We ran r2SCAN on coesite (silicon dioxide) (C2/c) and found that its highest zone-centre vibrational wavenumber excluding the longitudinal-optical (LO) shift is 1226 cm^-1, its intensity of the strongest IR band in the 770–1250 cm⁻¹ region relative to the total IR intensity at all frequencies is 22 %, its integrated molar absorption coefficient of the strongest IR line from 770 to 1250 cm⁻¹ is 569 km/mol per formula unit, its total IR intensity per unit volume between 770 and 1250 cm⁻¹ is 53.70 km/mol per Å³ and its wavenumber of the most intense infrared band in the 770–1250 cm⁻¹ region is 1069 cm^-1. Experimentally, SiO2 (P42/mnm) has a highest zone-centre phonon of 966.2 cm⁻¹ (Raman).